DFT results

monoclinic ordered Hf2.5Zr0.5N (#5)
functional: SevenNet-0 (machine-learned potential)
remark: without LO-TO splitting
highest optical phonon frequency at Γ: 485 cm-1

monoclinic ordered Mg0.4Cd0.4Hg0.2Te (#8)
functional: GGA-PBEsol
electron effective mass m*: 0.09 m₀

rhombohedral intermetallic Au2CuIn4 (#166), constrained to the Au2CuSn4 lattice
functional: r²SCAN
calculated bandgap energy: 0.0 eV

monoclinic intermetallic Co4Fe5Ni (#10)
functional: EAM (force field)
remark: doubtful
average volume per atom: 11 Å³/atom

rhombohedral ordered Mg0.2Hg0.4Zn0.4Te (#160), ordered R3m structure with 36% unlike-atom pairs
functional: GGA-PBEsol
ΔE_f: -0.4 eV atom⁻¹

TiCoCuAl (F-43m)
functional: LDA
average volume per atom: 12 Å³/atom

cubic NpSb (neptunium antimonide) (#225)
functional: MS-PBEl
average volume per atom: 30 Å³/atom
observed: volume 30.58 Å³/atom (diffraction)

WCr4Al (F-43m)
functional: HSE
average volume per atom: 12 Å³/atom

tetragonal intermetallic CrAl3 (#139), -2% [001] uniaxial strain
functional: MACE-MPA-0 (machine-learned potential)
remark: not the ground state
average volume per atom: 14 Å³/atom

orthorhombic intermetallic Fe3PtPdNi7 (#47)
functional: EAM (force field)
lowest Γ-point phonon frequency excluding acoustic modes (imaginary reported as negative): 84.01 cm-1

Y2ScAlN4 (C2/m)
functional: PET-OMat-S+D3(BJ) (machine-learned potential)
ΔE_f: -1.7 eV atom⁻¹

C15 Ni2Zr
functional: GGA-PBEsol
calculated bandgap energy: 0.0 eV

La2CdZnAs2O2 (P-4m2)
functional: HSE
calculated smallest direct gap: 1.706 eV
harmonic mean of the directional hole effective masses: 0.355 m₀

tetragonal ordered W0.625Mo0.375 (#123)
functional: GGA-PBEsol
bulk modulus B_0: 308 GPa

K2MnBr4 (I4/mmm), on the lattice of Rb2MnBr4
functional: DD-RSH-CAM
magnetization M: 0.7 Bohr magnetons per atom

cubic intermetallic YPt4Ag (#216)
functional: HISS
average volume per atom: 18 Å³/atom